PBEsol+SOC gives magnetite (Fe3O4) (space group Fd-3m) (remark: doubtful: the run may have ended in a false, metastable or unconverged electronic or spin state) a net magnetization of 1.83 Bohr magnetons per atom. In experiments on it, the saturation moment per atom is 0.586 μB (approximate).
vdW-DF-cx predicts that Ta2CrMn2Fe (space group C2/m) has a net magnetization of 0.49 Bohr magnetons per atom.
r²SCAN predicts that ordered MoOI0.5Br1.5 (space group P1) (remark: doubtful) has a net magnetization of 0.34 Bohr magnetons per atom.
r²SCAN predicts that MnGe4 (space group Im-3m) has a net magnetization of 0.68 Bohr magnetons per atom.
MS0 predicts that MnFe2Si (space group Fm-3m) (+1.5% uniaxial strain along [001]) has a net magnetization of 0.75 Bohr magnetons per atom. In experiments on unstrained MnFe2Si (Fm-3m), the saturation moment per atom is 0.575 μB (saturation magnetization).
GGA-PBEsol predicts that AlNiCoNb (space group F-43m) (+2% uniaxial deformation along [111], cell otherwise fixed) has a net magnetization of 0.17 Bohr magnetons per atom.
GGA-PBEsol gives V8WMn3 (space group P-4m2) a net magnetization of 0.41 Bohr magnetons per atom.
PBEsol+SOC predicts that NiFe7 (space group R-3m) has a net magnetization of 2.30 Bohr magnetons per atom.
HSE06 gives FePd5 (space group P-62m) a net magnetization of 0.85 Bohr magnetons per atom.
LDA (VWN) gives VPd2Al (space group Fm-3m) (on the lattice of VNi2Al) a net magnetization of 0.00 Bohr magnetons per atom.
MS-B86bl gives MgTaCo2 (space group P4/mmm) (-0.8% biaxial strain in the (001) plane) a net magnetization of 0.33 Bohr magnetons per atom.
HSE06 predicts that CeNiAs (space group P63/mmc) has a net magnetization of 0.34 Bohr magnetons per atom.
PBEsol+SOC gives Cr2Fe (space group P-3m1) (at 2.5 GPa) a net magnetization of 0.65 Bohr magnetons per atom.
GGA-PBEsol predicts that Pt2CoMo (space group Cmcm) has a net magnetization of 0.18 Bohr magnetons per atom.
LDA gives MoSrF6 (space group C2/m) ((100) in-plane biaxial strain of +0.75%) a net magnetization of 0.25 Bohr magnetons per atom.
PBEsol+SOC gives A15 Fe (space group Pm-3n) (+2.4% biaxial strain in the (001) plane, other dimensions held) (remark: doubtful: the result may owe much to the strain of another method's geometry) a net magnetization of 2.49 Bohr magnetons per atom. Experiment gives unstrained Fe (Im-3m) a saturation moment per atom of 2.22 μB (magnetization).